## triclinic In2AlSe3 (P1)
r2SCAN+D3(BJ) results
cell volume per atom: 27.9 Å³/atom

## orthorhombic Sc8AsPBi6 (Immm)
r²SCAN results
cell volume per atom: 25.2 Å³/atom

## tetragonal PtErSb (P4_2/mmc)
PET-OMat-S (machine-learned potential) results
cell volume per atom: 24.5 Å³/atom

## monoclinic Cu2SiSe3 (Cm), Cm chemical order, 56% hetero-pairs
r²SCAN results
cell volume per atom: 20.7 Å³/atom

## rhombohedral YCaB2S6 (R-3)
r²SCAN results
cell volume per atom: 22.8 Å³/atom

## orthorhombic GeSi6C (Amm2)
GGA-PBEsol results
cell volume per atom: 17.6 Å³/atom

## TiMoCo6 (P-6m2), at 8 GPa
GGA-PBEsol results
cell volume per atom: 10.7 Å³/atom

## orthorhombic InNiCoSb (Pmma), ε_biax = +3% in the (100) plane
LDA results
cell volume per atom: 16.5 Å³/atom

## Nb2TaSiGe5 (C2)
HSE results
cell volume per atom: 15.7 Å³/atom

## rhombohedral ZnSnEu3Te5 (R3m)
r²SCAN results
cell volume per atom: 32.4 Å³/atom

## trigonal Pu2O2S (P-3m1)
GGA-PBEsol results
cell volume per atom: 16.5 Å³/atom
expt.: volume = 18.13 Å³/atom (diffraction)

## Bi4In4Se8TeS3 (Pm)
rev-vdW-DF2 results
cell volume per atom: 27.4 Å³/atom

## rhombohedral AlLaAs2O6 (R-3)
MACE-MPA-0 (machine-learned potential) results
cell volume per atom: 13.0 Å³/atom

## monoclinic Mg4Hg3CdS2Se6 (Cm), -2% strain applied along the [010] axis
r²SCAN results
cell volume per atom: 26.8 Å³/atom

## Y3C2 (R-3m)
HSE results
cell volume per atom: 21.5 Å³/atom

## Sb2Te3 (R-3c), +1% uniaxial strain along [1-100]
r2SCANh results
cell volume per atom: 36.5 Å³/atom
expt.: unstrained Sb2Te3 (R-3m): volume = 31.24 Å³/atom (diffraction)

## hexagonal HfB2, +2% strain applied along the [0001] axis
AM05 results
cell volume per atom: 9.9 Å³/atom
expt.: unstrained HfB2 (P6/mmm): volume = 9.90 Å³/atom (diffraction)

## CuNbO3 (C2/m), +4.5% uniaxial strain along [100]
HSE results
cell volume per atom: 14.3 Å³/atom
expt.: unstrained CuNbO3 (C2/m): volume = 13.54 Å³/atom (diffraction)

## tetragonal Pb4GeSTe4 (I4mm)
r²SCAN results
cell volume per atom: 32.9 Å³/atom

## tetragonal Au4Ti (I4/m), ε_biax = +1% in the (001) plane
GGA-PBEsol results
cell volume per atom: 16.6 Å³/atom

## trigonal VZrNbS6 (P3m1)
rev-vdW-DF2 results
cell volume per atom: 19.4 Å³/atom

## orthorhombic Au2TlKI4 (I222), ε_biax = -2.4% in the (010) plane
PET-MAD-S 1.6 (machine-learned potential) results
cell volume per atom: 37.9 Å³/atom

## trigonal Zn2Mg4Ba3Sb6 (P31m), -2.4% strain applied along the [11-20] axis
r²SCAN results
cell volume per atom: 31.0 Å³/atom

## trigonal Bi2In2Au5Co (P3m1), under 0.5 GPa
r²SCAN results
cell volume per atom: 21.7 Å³/atom